## Ir₂Ti₂La (space group I4/mmm, no. 139)
WC results
average DOS within approximately ±0.2 eV of the Fermi level: 0.955 states/eV per atom

## Nb₂CaO₆ (space group C2/m, no. 12)
r2SCAN results
heat of formation: -3.17 eV per atom
observed: Nb2CaO6 (Pbcn): formation enthalpy = -3.068 eV/atom (powder, 298.15 K)